Calculations on monoclinic AuAgBiSe3 (P21/m, monoclinic) with PET-OMAD-S (machine-learned potential) yield a lowest optical phonon frequency at Γ (imaginary shown as negative) of 18.59 1/cm. As measured, LiN3 (C2/m) has a = 5.627, b = 3.319, c = 4.979 Å (on the paper's own axes). Calculations on LiN3 (C2/m) with r2SCAN yield a cell parameter a of 5.541 Å, a b-axis lattice constant of 3.295 Å and a unit-cell parameter c of 4.849 Å.